Within r²SCAN+D3(BJ), 1T-SnS2 (+3% (0001) biaxial strain) is found to have an atomic volume of 24 Å3/atom.
MgGeO3 (C2/m) (ε_[100] = +1.5%, uniaxial) was studied in HSE06@PBE, where its calculated minimum direct energy gap equals 4.507 eV. Experimentally, unstrained MgGeO3 (Pbca) has an optical gap of 5.68 eV (polycrystal, 295 K, diffuse reflectance).
Within PET-OMat-S (machine-learned potential), ZrSi2O6 (C222) (pressure: 8 GPa) is found to have an atomic volume of 16 Å3/atom.
Within DFT-PBEsol, a sheet of MoW3Se6Te2 (-1% uniaxial strain in its plane, at right angles to a shortest lattice vector) is found to have an energy difference ΔE with respect to the unstrained lattice of 1.329 meV atom⁻¹ and a uniaxial membrane stress (negative in compression) of -1.188 N/m.
KAuSeO6 (P312) (pressure: 12 GPa) was studied in DFT-PBE, where its atomic volume equals 13 Å3/atom.
Mg4SnSe4Te (R3m) was studied in DFT-PBEsol, where its atomic volume equals 23 Å3/atom.
Ge5SnSiC5 (Pm) (ε_[010] = +0.5%, uniaxial) was studied in MACE-MPA-0 (machine-learned potential), where its energy difference ΔE with respect to the unstrained lattice equals 0.151 meV atom⁻¹ and its uniaxial stress σ (positive in tension) equals 0.643 GPa.
TiHfS2Se2 (P3m1) was studied in rev-vdW-DF2, where its calculated density equals 5.681 g/cm3, its average distance from each atom to its closest neighbor equals 2.527 angstrom, its unit cell dimension a equals 3.573 angstrom, its c equals 11.86 angstrom and its average distance from the Hf site to its 6 nearest neighbors equals 2.588 angstrom.
Within DFT-PBEsol, Mn2Te3 (R-3c) is found to have a unit cell dimension a of 6.657 angstrom, a calculated density of 7.433 g/cm3 and a maximum first-shell bond length around tellurium of 2.638 angstrom.
Within DFT-PBE, MgZnO2 (R-3m) (ε_[0001] = +1.2%, uniaxial) is found to have a total (electronic + ionic) dielectric constant of 19.
rutile SnO2 (P42/mnm) was studied in DFT (LDA), where its second-order elastic constant C44 equals 93.74 GPa and its Poisson's ratio ν_H in the Hill approximation equals 0.307. As measured, it has a C44 of 103.1 GPa (cassiterite (rutile structure), 298 K) and a Poisson's ratio of 0.29 (single crystal, Voigt-Reuss-Hill average of ultrasonic elastic constants).
Co2Ni3Cu2 (Cm) (-0.8% uniaxial strain along [001]) was studied in DFT-PBEsol, where its magnetization M equals 0.7 μB/atom.
Within GLLB-SC, Mg2AlNbO6 (R3) (R3 chemical order, 46% hetero-pairs) is found to have a calculated band-gap energy of 6.5 eV.
CdLaPd (P-62m) was studied in SevenNet-0 (machine-learned potential), where its ΔH_f equals -0.7 eV/atom.
Within DFT-PBEsol, Co2Ni2TiGe (P3m1) (pressure: 5 GPa) is found to have an atomic volume of 11 Å3/atom.
Within DFT-PBE, a two-dimensional (2D) nanosheet of HfSnSSe3 is found to have an average distance from each atom to its closest neighbor of 2.634 angstrom, a separation of the outermost nuclei along the surface normal of 3.441 angstrom, a unit cell dimension a of 3.753 angstrom, a lattice parameter b of 13.33 angstrom and an average distance from the Sn site to its 6 nearest neighbors of 2.720 angstrom.